Simulation summary

MgScAlO4 (#160), lead-for-aluminum substitution, on 1 of 4 sublattice sites
functional: DFT-HSE06
remark: doubtful
total magnetization of the cell: 1 Bohr magnetons

Hf3ZrO8 (#1), neutral hafnium monovacancy (site 1 of 3), periodic cell with 24 atoms
functional: DFT-PBE
average displacement of first-nearest-neighbor atoms away from the defect site: 0.262 Å
largest displacement of a host atom: 0.840 Å

diamond cubic Si (Fd-3m)
functional: WC
calculated maximum bandgap in the neighbourhood of the Fermi energy: 0.476 eV
calculated ε(lowest unoccupied) − ε(highest occupied): 0.476 eV
experimental value: band gap 1.12 eV (diamond structure)

C11b NbSi2
functional: DFT-PBE
remark: doubtful: it includes the strain energy of another functional's geometry
formation enthalpy: -0.45 eV per atom
experimental value: NbSi2 (P6222): formation enthalpy -32.1 kcal/mol (298 K)

KBi2 (#141), strontium-for-potassium substitution, 6.25% Sr doping, +3.6% biaxial strain in the (001) plane
functional: DFT-PBEsol
remark: doubtful
density of states N(E) averaged over approximately EF ± 0.4 eV: 0.330 states/eV per atom

AlGa2N3 (#36)
functional: HSE06@PBE
calculated energy gap: 3.78 eV
experimental value: AlGa2N3 (alloy, P63mc): band gap 4.09 eV (film, photoluminescence peak)

B1 InN, neutral hydrogen in an interstitial position, 32-atom host supercell, In-rich regime
functional: PBE+D3(BJ)
remark: doubtful: it includes the strain energy of another functional's geometry
defect formation enthalpy ΔHf: 1.17 eV

RbSn2AsBr2 (#187), selenium-for-bromine substitution, on 1 of 8 sublattice sites
functional: DFT-HSE06
calculated ε(lowest unoccupied) − ε(highest occupied): 0.000 eV

Ga4Te3S (P3m1), neutral S-on-Te antisite (site 2 of 3), 32-atom cell, from the pure elements
functional: vdW-DF2
remark: doubtful: it includes the strain energy of another functional's geometry
defect formation enthalpy ΔHf: -1.36 eV

HfZr3Au6In6 (#42), neutral interstitial zirconium, vs. pure elements, 32 atoms/cell
functional: DFT-r2SCAN
remark: doubtful: it includes the strain energy of another functional's geometry
defect formation enthalpy ΔHf: 0.36 eV

MnCoB2 (100) surface (#31), thickness t = 4.5 Å
functional: DFT-PBE
E_vac − EF: 4.98 eV

TlInAl2Br8 (#2), nanosheet, 1L nanosheet
functional: rev-vdW-DF2
avg. NN distance rNN: 2.632 Å
distance between the outermost atomic planes: 3.080 Å
lattice constant a: 7.594 Å
lattice parameter b: 8.127 Å

KO3Cl, (010) film, about 11 Å thick
functional: DFT-r2SCAN
conduction band minimum below the vacuum level: 1.41 eV

HfZrTiSiO8 (I-4m2)
functional: DFT-PBEsol
electron effective mass: 1.70 m0

MgAl (10-10) surface (#166), thickness t = 3.5 Å
functional: DFT-PBEsol
remark: doubtful
density of states N(E) averaged over approximately EF ± 0.2 eV: 0.575 states/eV per atom

InGaAlAs3 (P3m1), (11-20) surface, 6.1 Å film
functional: HSE06@PBE
calculated minimum direct band gap: 1.218 eV

HfTe2 (#164)
functional: DFT (LDA)
density of states N(E) averaged over approximately EF ± 0.2 eV: 0.309 states/eV per atom
mean carrier speed at the Fermi energy: 5.608 10⁵ m/s

CoNi2Si6 (11-20) surface (#164), thickness t = 7.6 Å
functional: DFT-PBE
avg. NN distance rNN: 2.325 Å
geometric slab thickness excluding atomic radii: 5.845 Å
shortest interatomic distance: 2.302 Å

NiAs-type CrTe (P63/mmc)
functional: DFT-r2SCAN
density of states N(E) averaged over approximately EF ± 0.4 eV: 0.452 states/eV per atom
spin polarisation in the vicinity of the Fermi level: 53.79 %
maximum atom-resolved spin moment: 3.673 Bohr magnetons
experimental value: ordered moment 2.45 μB (NiAs type, for Cr)

Fe2O3 (10-11) surface (#167), thickness t = 7.8 Å
functional: DFT-PBEsol
density of states N(E) averaged over approximately EF ± 0.2 eV: 0.650 states/eV per atom
spin polarisation in the vicinity of the Fermi level: -56.66 %
maximum atom-resolved spin moment: 2.589 Bohr magnetons

MoS2, iron-for-molybdenum substitution in a sheet, 25% Fe-doped
functional: rSCAN
total magnetization of the cell: 2 Bohr magnetons
maximum atom-resolved spin moment: 2.246 Bohr magnetons

HfSTe (#156)
functional: SevenNet-l3i5 (machine-learned potential)
remark: doubtful: it includes the strain energy of another functional's geometry
formation enthalpy: -1.19 eV per atom

CsKBr2 (R-3m), (11-20) surface, 5.0 Å film
functional: HSE06@PBE
calculated energy gap: 5.17 eV

cuprite (Cu2O)
functional: DFT-r2SCAN
formation enthalpy: -0.49 eV per atom
experimental value: formation enthalpy -40 kcal/mol